Simulation summary

At the DFT-PBEsol level, Sr2CuPd (space group #8) shows a near-Fermi-level density of states (DOS, window half-width ≈ 0.4 eV) of 0.583 states/eV per atom and an E_mix (ref. SrCu and SrPd, both R-3m) of -60.72 meV per atom.

According to DFT-r2SCAN, the Fe_V defect (next to 2 Al, 6 Cr and 6 V) in V6Cr5Al (space group #71) (Fe doping level: 16.7%) has a near-Fermi-level density of states (DOS, window half-width ≈ 0.4 eV) of 0.780 states/eV per atom.

At the DFT-r2SCAN level, the Hg_Al defect in trititanium aluminide (Ti3Al) (space group #223) (site fraction 1/8) shows a near-Fermi-level density of states (DOS, window half-width ≈ 0.4 eV) of 1.315 states/eV per atom.

According to DFT-r2SCAN, the Pb_Al defect in Pd3Ag2Al (space group #12) (site fraction 1/6) has a near-Fermi-level density of states (DOS, window half-width ≈ 0.4 eV) of 0.268 states/eV per atom.

According to BEEF-vdW, Ni3Co (space group #194) has a near-Fermi-level density of states (DOS, window half-width ≈ 0.4 eV) of 1.446 states/eV per atom, a spin polarization near the Fermi level of -77.35 % and a max. atomic spin moment ms of 1.812 μ_B. Experiment gives Ni3Co (alloy, Fm-3m) an ordered moment of 1.9 μB (for Co, neutron diffuse scattering).

At the r2SCAN+SOC level, the neutral La_Au defect in CaLaAuCu (space group #216) (32 atoms/cell) shows a near-Fermi-level density of states (DOS, window half-width ≈ 0.4 eV) of 0.703 states/eV per atom.

According to DFT (LDA), the As_N defect (site 2 of 3) in Hf4Zr2CN5 (space group #12) (site fraction 1/15) has a near-Fermi-level density of states (DOS, window half-width ≈ 0.4 eV) of 0.286 states/eV per atom.

According to rev-vdW-DF2, Ti2Nb3CN4 (space group #187) has a near-Fermi-level density of states (DOS, window half-width ≈ 0.4 eV) of 0.474 states/eV per atom.